First-principles data

Ba3GeS4O (R3m); SCAN; calculated band gap 2.98 eV [measured: Ba3GeS4O (orthorhombic antiperovskite-type, Pca21): band gap 3.63 eV (powder, diffuse reflectance spectroscopy)]